{"formula": "RhPb2", "sg": "Fm-3m", "xc": "DFT-r2SCAN", "average volume per atom [Å3/atom]": 24.1, "experiment": "RhPb2 (I4/mcm): volume 21.64 Å³/atom (diffraction)"}
{"formula": "Cs2NbO3F", "sg": "I4mm", "case": "on the lattice of Rb2NbO3F", "xc": "HSEsol", "computed minimum direct band gap [eV]": 3.842}
{"formula": "InAl3As4", "sg": "P3m1, trigonal", "xc": "HISS", "computed minimum direct band gap [eV]": 2.242}
{"formula": "GaBNP", "sg": "P3m1, trigonal", "xc": "DFT-PBEsol", "average volume per atom [Å3/atom]": 11.7}
{"formula": "TaVSi2As2", "sg": "P4mm, tetragonal", "xc": "DFT-PBEsol", "remark": "without LO-TO splitting", "highest phonon wavenumber at q = 0 (without LO–TO splitting) [cm-1]": 460}
{"formula": "K3La2TbS6", "sg": "C2/m", "xc": "DFT-HSE06", "largest on-site spin moment [μB]": 5.900}
{"formula": "ScLiO2", "sg": "R-3m, rhombohedral", "xc": "DFT-PBEsol", "remark": "doubtful: the cell is unstable against strain in DFT", "elastic modulus C11 [GPa]": 226.4, "elastic modulus C12 [GPa]": 63.32, "elastic modulus C13 [GPa]": 48.18, "elastic modulus C33 [GPa]": 295.1, "elastic modulus C44 [GPa]": -14.37}
{"formula": "MgCd2Hg2Se5", "sg": "R3m", "xc": "BEEF-vdW", "average volume per atom [Å3/atom]": 30.4}